At the GGA-PBE level, GeCSi3 [Cm] shows an atomic volume of 16.6 Å³/atom.
According to r²SCAN+D3(BJ), tetragonal AsBiIn2 [P4mm] has an atomic volume of 27.6 Å³/atom.
According to GGA-PBEsol, tetragonal BaP2Zn2 [I4/mmm] has an atomic volume of 20.5 Å³/atom. In experiments on BaP2Zn2 (I4/mmm), the volume is 21.37 Å³/atom (diffraction).
According to GGA-PBE, rhombohedral K2NbO6Ta [R3m] has an atomic volume of 13.2 Å³/atom.
According to GGA-PBE, B2 RuSc [Pm-3m] has an atomic volume of 16.6 Å³/atom. Experiment gives RuSc (Pm-3m) a volume of 16.43 Å³/atom (diffraction).
At the PET-OMAD-S (machine-learned potential) level, monoclinic Ba3Ge7Pb2 [C2/m] shows an atomic volume of 26.4 Å³/atom.
At the GGA-PBE level, orthorhombic NiPtSi2 [Pmn21] shows an atomic volume of 13.9 Å³/atom.
According to GGA-PBEsol, triclinic BiLi4S8SbSc2 [P-1] has an atomic volume of 18.8 Å³/atom.
At the PBE+D3(BJ) level, NbNBr [P3m1] shows an atomic volume of 17.1 Å³/atom.
According to PET-OMat-S (machine-learned potential), trigonal CdSSeZn [P3m1] has an atomic volume of 24.8 Å³/atom.
At the PBEsol+D3(BJ) level, cubic Cs2I6Sn [Fm-3m] shows an atomic volume of 38.5 Å³/atom. Measurements on Cs2I6Sn (Fm-3m) find a volume of 43.67 Å³/atom (293 K, diffraction).
According to PBE+D3(BJ), monoclinic AgBr4Ga [C2/m] has an atomic volume of 26.8 Å³/atom.
According to GGA-PBEsol, monoclinic Al5As6In [Cm] has an atomic volume of 23.7 Å³/atom.
According to SevenNet-l3i5 (machine-learned potential), CsCl-type AuMg has an atomic volume of 18.1 Å³/atom. Experiment gives it a volume of 17.48 Å³/atom (diffraction).
According to MACE-MPA-0 (machine-learned potential), MnNbP2 [P-3m1] has an atomic volume of 14.2 Å³/atom.
At the GGA-PBEsol level, orthorhombic AlInP2 [Pmn21] shows an atomic volume of 22.7 Å³/atom.
At the PET-MAD-S 1.6 (machine-learned potential) level, tetragonal C3NNb2Ti2 [I4/mmm] shows an atomic volume of 10.6 Å³/atom.
At the PET-MAD-S 1.6 (machine-learned potential) level, trigonal MoNb2W3 [P3m1] shows an atomic volume of 16.6 Å³/atom.
At the PET-OMAD-S+D3(BJ) (machine-learned potential) level, orthorhombic Cd2SeTe3Zn2 [Pmm2] shows an atomic volume of 28.4 Å³/atom.
According to MACE-MPA-0+D3(BJ) (machine-learned potential), rhombohedral GeI2LaY [R3m] has an atomic volume of 33.9 Å³/atom.
According to GGA-PBEsol, tetragonal GaSb [I-4m2] has an atomic volume of 22.8 Å³/atom.
According to r²SCAN+rVV10, orthorhombic Cu2MnS4Sn [Fmm2] has an atomic volume of 20.1 Å³/atom.
According to GGA-PBEsol, orthorhombic CoNiPt2 [Pmmm] has an atomic volume of 12.9 Å³/atom.
At the PET-MAD-S 1.6 (machine-learned potential) level, orthorhombic CuSn4 [Ccce] (remark: doubtful) shows an atomic volume of 24.9 Å³/atom.
According to r²SCAN+D3(BJ), monoclinic Sb4Se3Te3 [C2/m] has an atomic volume of 29.9 Å³/atom.
According to LDA, Zn2PI [P3m1] has an atomic volume of 24.4 Å³/atom.
At the MACE-MPA-0 (machine-learned potential) level, monoclinic Ir3PdSi4 [Pm] shows an atomic volume of 14.6 Å³/atom.
According to MACE-MPA-0 (machine-learned potential), monoclinic Ge3SSeTe [Cm] has an atomic volume of 25.1 Å³/atom.
According to GGA-PBEsol, cubic B6La [Pm-3m] has an atomic volume of 10.1 Å³/atom. In experiments on B6La (Pm-3m), the volume is 10.26 Å³/atom (diffraction).
According to GGA-PBEsol, tetragonal O6Sr2TiZr [I4/m] has an atomic volume of 12.7 Å³/atom.
At the GGA-PBEsol level, orthorhombic Co2FePt [Pmmm] shows an atomic volume of 11.9 Å³/atom.
According to PET-OMAD-S+D3(BJ) (machine-learned potential), BiSbTe3 [R3m] has an atomic volume of 30.6 Å³/atom.